First-principles data

With DD-r²SCANH with spin-orbit coupling, we obtain for Ge1 Hf3 O8 (space group P$\bar{4}$3m) a theoretical bandgap of 6.92 eV. Calculations on Li2 Mg1 Si1 (space group P$\bar{4}$3m) with HSE06 yield a theoretical bandgap of 0.50 eV. Calculations on P1 Sb3 Sn2 Zn2 (space group C2) with HSE06 yield a theoretical bandgap of 0.56 eV. Calculations on In1 La1 Pt4 (space group F$\bar{4}$3m) with r2SCAN yield a theoretical bandgap of 0.00 eV. With HSE06, we obtain for Hf1 O6 Ti2 (space group P4$_{2}$/mnm) a theoretical bandgap of 3.74 eV. Calculations on Ca3Au4 (space group R-3) with r²SCAN+rVV10 yield a theoretical bandgap of 0.00 eV. With DD-r²SCANH with spin-orbit coupling, we obtain for palmierite-type barium orthovanadate a theoretical bandgap of 6.65 eV. Measurements on Ba3V2O8 (R-3m) find a band gap of 3.57 eV (powder, UV-vis diffuse reflectance). Calculations on O8 Sn1 Ti3 (space group Cmmm) with HSE06 yield a theoretical bandgap of 3.36 eV. With HSE06, we obtain for Mg1 Nd2 O6 Sn1 (space group P2$_{1}$/c) (remark: 4f levels left out) a theoretical bandgap of 5.91 eV. With r2SCAN, we obtain for C1 Ca1 Co1 (space group P2$_{1}$/c) a theoretical bandgap of 0.00 eV. Calculations on As2Se5 (space group Fdd2) with HSE06 yield a theoretical bandgap of 2.39 eV. Calculations on Ag1 Cs2 Ta1 Te4 (space group Fddd) with HSE06 yield a theoretical bandgap of 2.19 eV. With TASK, we obtain for As2 O6 Sr1 (space group P$\bar{3}$1m) a theoretical bandgap of 5.34 eV. Calculations on strontium metavanadate (space group Pnma) with HSE06 yield a theoretical bandgap of 4.33 eV. Calculations on Ba1 Ga2 Se6 Si1 (space group P1) (start: r²SCAN) with GW (G0W0 from r²SCAN) yield a theoretical bandgap of 3.68 eV. Measurements on Ba1 Ga2 Se6 Si1 (alloy, R3) find a band gap of 2.88 eV. With QSGW, we obtain for Hg1 Mg2 Te3 (space group Cc) a theoretical bandgap of 2.84 eV.